Compound & Space group & System & Method & Remark & Cell volume per atom [Å³ per atom] & experiment \\
\hline
rhombohedral Co$_3$RuSi$_4$ & R3, No. 146 & - & MACE-MPA-0 (machine-learned potential) & - & 11.4 & - \\
trigonal BiCuO$_2$ & P3m1, No. 156 & pressurized to 16 GPa & PBE & - & 14.1 & - \\
monoclinic Hg$_3$Cd$_2$ZnS$_3$Te$_3$ & Cm, No. 8 & - & Stillinger-Weber (force field) & - & 28.3 & - \\
orthorhombic VRuO$_4$ & Cmmm, No. 65 & +1% biaxial strain parallel to (001) & SevenNet-0 (machine-learned potential) & doubtful: it relaxed to a cell whose proportions differ from the given one's by over 8% & 10.6 & - \\
orthorhombic FeW & Cmmm, No. 65 & -2.4% biaxial strain parallel to (001) & PBEsol & - & 13.0 & - \\
monoclinic Ga$_2$AlN$_3$ & Cc, No. 9 & under uniaxial strain of -1% in the [100] direction & PBE & - & 11.4 & - \\
orthorhombic GeSiP$_2$Cl$_2$ & Pmm2, No. 25 & - & r²SCAN+D3(BJ) & - & 23.6 & - \\
orthorhombic NbWO$_4$ & Cmmm, No. 65 & +3% biaxial strain parallel to (001) & PBEsol & - & 11.8 & - \\
W2Mo2S5Se3 & P3m1 & +2.4% biaxial strain in the (0001) plane & GFN1-xTB (tight binding) & doubtful: it relaxed to a cell whose proportions differ from the given one's by over 8% & 18.7 & - \\
orthorhombic Co$_3$FeB$_2$ & Fmm2, No. 42 & - & SevenNet-l3i5 (machine-learned potential) & - & 8.8 & - \\
orthorhombic indium monosulfide & Pnnm, No. 58 & - & TPSS & doubtful: it relaxed to a cell whose proportions differ from the given one's by over 8% & 23.8 & volume 23.29 Å³/atom (diffraction) \\
cubic mercuric telluride & F$\bar{4}$3m, No. 216 & - & SCAN & - & 34.1 & volume 34.01 Å³/atom (diffraction) \\
tetragonal Ag$_2$RbCsF$_6$ & P4/mmm, No. 123 & P4/mmm site ordering, fraction of unlike pairs = 67% & LDA & - & 15.6 & - \\
hcp cadmium metal & P6$_3$/mmc, No. 194 & -1% biaxial strain parallel to (0001) & MACE-MPA-0 (machine-learned potential) & - & 22.9 & unstrained Cd (P63/mmc): volume 21.59 Å³/atom (diffraction) \\
cubic LAO & Pm$\bar{3}$m, No. 221 & - & LDA & - & 10.5 & volume 11.08 Å³/atom (diffraction) \\
orthorhombic AlIn$_3$P$_3$As & Aem2, No. 39 & under uniaxial strain of +1% in the [010] direction & PBEsol & - & 24.7 & - \\